Crystal & Space group & Case & Theory & Volume [Å³ per atom] & experiment \\
\hline
zinc-blende CdSe & F-43m & -1% biaxial strain in the (001) plane & DFT (PBE) & 29.2 & unstrained CdSe (P63mc): volume 28.05 Å³/atom (diffraction) \\
rock-salt lead selenide & - & - & DFT (PBEsol) & 28.4 & volume 28.67 Å³/atom (298 K, diffraction) \\
zircon-type scandium phosphate & - & - & PET-OMAD-S (machine-learned potential) & 10.5 & volume 10.43 Å³/atom (diffraction) \\
AuCu3-type YSn$_3$ & No. 221 & - & PET-OMAD-S (machine-learned potential) & 25.1 & - \\
Nowotny–Juza lithium zinc phosphide & - & - & WC & 15.5 & volume 16.08 Å³/atom (diffraction) \\
TaIrCo$_2$ & No. 123 & - & DFT (PBEsol) & 12.7 & - \\
TaMoN$_2$ & No. 194 & - & r²SCAN+SOC & 10.4 & - \\
AgAl3 & P-6m2 & - & EAM (force field) & 16.8 & - \\
ZB gallium arsenide & - & at p = 2 GPa & Tersoff (force field) & 22.0 & GaAs (F-43m) at ambient pressure: volume 22.59 Å³/atom (diffraction) \\
NaCl-type strontium selenide & - & - & DFT (PBE) & 31.3 & volume 30.23 Å³/atom (diffraction) \\
PtMg & P213 & - & DFT (PBEsol) & 15.9 & - \\
cubic BAs & F-43m & -2.4% biaxial strain in the (111) plane & r2SCAN meta-GGA & 13.1 & unstrained BAs (F-43m): volume 13.63 Å³/atom (diffraction) \\